Relaxed structures from a DFT study of Ca on Sn's site in SnO2 (P42/mnm)

They can include metastable forms and reference structures, such as a clean host or a free molecule. Learned potentials proposed many of the starting structures, and made any amorphous part.

A periodic cell (CaO48Sn23, charge +1, net moment 3 μB), relaxed in DD-RSH-CAM:
72
Lattice="9.5187 0 0 0 9.5187 0 0 0 9.6027" pbc="T T T"
O 6.239 1.455 0.018
O 8.07 3.274 0.02
O 3.814 0.93 1.582
Sn 7.025 2.495 1.604
O 0.933 3.812 1.582
O 5.605 3.878 1.625
O 3.806 5.684 1.598
O 8.601 5.653 1.608
Sn 2.374 7.146 1.625
Sn 7.103 7.093 1.592
O 5.652 8.593 1.605
Sn 2.475 2.471 1.668
O 0.994 8.571 1.734
O 8.526 1.008 1.811
O 1.464 1.486 3.176
O 6.174 1.486 3.176
O 8.033 3.332 3.179
Sn 0.005 4.758 3.205
Sn 4.736 4.835 3.224
O 1.484 6.183 3.234
O 6.221 6.238 3.212
O 3.327 8.032 3.238
O 8.059 8.079 3.175
Sn 4.753 9.504 3.204
O 3.318 3.34 3.253
Sn 0.114 9.42 3.263
O 8.6 0.939 4.719
O 3.817 0.904 4.795
Sn 2.367 2.366 4.8
Sn 7.126 2.388 4.77
O 0.905 3.816 4.805
O 5.696 3.859 4.763
O 3.86 5.695 4.837
O 8.618 5.702 4.796
Sn 2.388 7.124 4.83
Sn 7.169 7.168 4.8
O 5.703 8.617 4.803
O 0.941 8.599 4.881
Sn 9.421 0.112 6.337
O 3.341 3.317 6.346
Sn 4.76 0.003 6.394
O 1.488 1.463 6.424
O 6.184 1.483 6.365
O 8.033 3.326 6.361
Sn 4.836 4.735 6.376
Sn 9.505 4.752 6.396
O 1.487 6.173 6.424
O 6.239 6.22 6.388
O 3.334 8.031 6.421
O 8.08 8.058 6.425
O 1.009 8.525 7.79
O 8.572 0.993 7.865
Sn 2.472 2.474 7.932
O 3.813 0.932 8.018
Sn 7.148 2.374 7.975
O 0.931 3.812 8.018
O 5.684 3.805 8.001
O 3.879 5.604 7.975
O 8.594 5.651 7.995
Sn 2.496 7.024 7.995
Sn 7.095 7.102 8.007
O 5.654 8.6 7.991
O 1.523 1.522 9.601
O 3.318 3.316 9.601
Sn 4.755 4.753 9.601
Sn 9.511 4.773 9.602
O 1.456 6.237 9.582
O 6.159 6.157 9.601
O 7.927 7.925 9.601
O 3.276 8.069 9.579
Ca 9.417 9.418 9.601
Sn 4.774 9.509 9.601
